Simulation summary

| compound | space group | case | theory | remark | result | observed |
|---|---|---|---|---|---|---|
| MgSn2 | C2/m | fixed InSn2 cell | optB86b-vdW | - | density of states within about 0.2 eV of the Fermi level 0.567 states/eV per atom; mean Fermi velocity 9.376 10⁵ m/s | - |
| SrMgAuSiGe | C2221 | - | GGA-PBEsol | - | density of states within about 0.4 eV of the Fermi level 0.237 states/eV per atom; shear modulus (Hill average) 42.91 GPa; Young's modulus (Hill average) 106.7 GPa; highest zone-centre vibration of the computed cell 355.2 cm⁻¹; energy of mixing from SrMgAuSi2 and SrMgAuGe2 in the I-4m2 structure -0.973 meV/atom; Poisson's ratio (Hill average) 0.243 | - |
| BeTe | P42/mnm | uniaxial strain ε = +1% along [110] | MVS | - | theoretical band gap 2.62 eV | unstrained BeTe (F-43m): band gap = 2.8 eV |
| WPt2S2Se4 | P3m1 | - | rVV10 | - | shear modulus (Hill average) 25.81 GPa; Young's modulus (Hill average) 65.34 GPa; elastic constant C11 139.1 GPa; elastic constant C12 45.07 GPa; elastic constant C13 27.93 GPa; elastic constant C33 36.65 GPa | - |
| h-BN | P63/mmc | +2.4% (0001) biaxial strain | rev-vdW-DF2 | - | lowest optical phonon at the zone centre (negative if imaginary) 54.81 cm⁻¹; mean lattice thermal conductivity at 300 K 523.9 W/(m K); lattice thermal conductivity across the c axis at 300 K 780.5 W/(m K); mean lattice thermal conductivity at 300 K with a single isotope of each element 612.2 W/(m K) | unstrained BN (P63/mmc): thermal conductivity = 420 W/(m K) (in the basal plane, 295 K, time-domain thermoreflectance); unstrained BN (hexagonal, P63/mmc): thermal conductivity = 0.2 W/(cm K) (ceramic, 293 K, hot-pressed) |
| SnSi9 | I-4 | - | GFN1-xTB (tight binding) | - | elastic constant C13 65.11 GPa; elastic constant C33 128.8 GPa; elastic constant C44 53.99 GPa; Poisson's ratio (Hill average) 0.284; Vickers hardness (empirical estimate) 6.560 GPa; longitudinal speed of sound in a polycrystal 7.275 km/s | - |
| AgNi4Sn | F-43m | - | r²SCAN+rVV10 | - | formation energy 0.09 eV per atom | - |
| MoCuAl | Fmmm | - | r²SCAN | - | density 7.302 g/cm³; mean distance to the nearest neighbour 2.469 Å; lattice constant a 4.788 Å; lattice constant b 7.744 Å; lattice constant c 9.149 Å; mean distance from the Mo site to its 13 nearest neighbours 2.817 Å | - |
| NiWO4 | P2/c | -0.75% biaxial strain in the (010) plane | GGA-PBEsol | not the ground state | largest spin moment on one atom 1.523 μB; energy relative to the unstrained cell 1.060 meV/atom; mean in-plane stress, positive in tension -2.174 GPa | unstrained NiWO4 (P2/c): ordered moment = 2.25 μB (single crystal, for Ni, single-crystal neutron diffraction) |
| MgMnSn | P4/nmm | - | AM05 | - | volume 18.9 Å³ per atom | - |
| Ba2InO3Br | P4/nmm | - | r²SCAN | - | formation energy -2.52 eV per atom | - |
| Si2N2O | Cmc21 | +0.8% (100) biaxial strain | evGW0@PBEsol | - | theoretical smallest direct gap 7.157 eV | - |
| Cu2SiSTeSe | P21 | - | GGA-PBEsol | doubtful: two programs disagree under PBEsol | mean electron effective mass 0.48 electron masses | - |
| Zr2Sn | I4/mcm | - | HSE | - | volume 22.7 Å³ per atom | - |
| Y2ScInN4 | Pmm2 | - | MACE-MPA-0+D3(BJ) (machine-learned potential) | - | bulk modulus 178 GPa | - |
| TiNbGe | P4/nmm | - | r²SCAN | - | density of states within about 0.2 eV of the Fermi level 0.590 states/eV per atom; Drude plasma energy (mean over directions) 4.166 eV; Drude plasma energy (in the basal plane) 4.676 eV; resistivity times mean free path, ρλ (mean over directions) 12.81 10⁻¹⁶ Ω m²; resistivity times mean free path, ρλ (in the basal plane) 10.24 10⁻¹⁶ Ω m²; energy relative to the P-62m structure 71.45 meV/atom | - |
| IrNiCu4 | P4/mmm | - | r²SCAN | - | resistivity at 300 K 9.8 μΩ cm | - |
| Ag4SnSb | P4/mmm | - | r²SCAN | - | volume 20.4 Å³ per atom | - |
| Hf2GaN | P63/mmc | +0.5% uniaxial strain along [1-100] | HSE | - | density of states within about 0.2 eV of the Fermi level 0.264 states/eV per atom; energy relative to the unstrained cell 0.312 meV/atom; uniaxial stress, positive in tension 1.317 GPa | - |
| FeCuN | P4/nmm | under 12 GPa | LAK | - | net magnetic moment 1.24 μB per atom | - |
| BaSrCa2Sb2O | I4mm | - | HSE | - | theoretical band gap 1.24 eV | - |
| BeCd3S2Se2 | R3m | - | optB86b-vdW | - | volume 24.2 Å³ per atom | - |
| Cd2HgZnS4 | Amm2 | - | PET-OMAD-S (machine-learned potential) | - | bulk modulus 62 GPa | - |
| Cu3P | Pm-3m | - | rev-vdW-DF2 | without LO-TO splitting | highest zone-center phonon frequency 423 cm⁻¹ | - |
| TeS2 | P-3m1 | - | LDA | doubtful: the gap is so narrow that the bands may be crossed or inverted | theoretical band gap 0.13 eV | - |
| AgSbSe2S | Cmc21 | - | r²SCAN | - | density 5.706 g/cm³; mean distance to the nearest neighbour 2.515 Å; lattice constant a 3.993 Å; lattice constant b 14.13 Å; lattice constant c 8.658 Å; mean distance from Se to its nearest neighbour 2.458 Å | - |
| Cd2MgSeTe2 | P3m1 | - | GGA-PBEsol | - | bulk modulus 42 GPa | - |
| FrKAg2Te2 | P-3m1 | - | GGA-PBEsol | without LO-TO splitting | highest zone-center phonon frequency 142 cm⁻¹ | - |
| A15 V3Au | Pm-3n | on the lattice of V3Ga | GGA-PBEsol | - | lowest optical phonon at the zone centre (negative if imaginary) 91.74 cm⁻¹ | - |
| HfNi6Sb | P4/mmm | - | GGA-PBEsol | - | density of states within about 0.2 eV of the Fermi level 0.478 states/eV per atom; shear modulus (Hill average) 90.27 GPa; Young's modulus (Hill average) 235.0 GPa; elastic constant C11 294.6 GPa; elastic constant C12 146.6 GPa; elastic constant C13 153.3 GPa | - |
| ScTaO4 | C2/m | - | LDA | doubtful: it includes the strain energy of another functional's geometry | formation energy -3.53 eV per atom | - |
| Ti2AlRh | P4/mmm | - | AM05 | - | lowest optical phonon at the zone centre (negative if imaginary) 137.5 cm⁻¹ | - |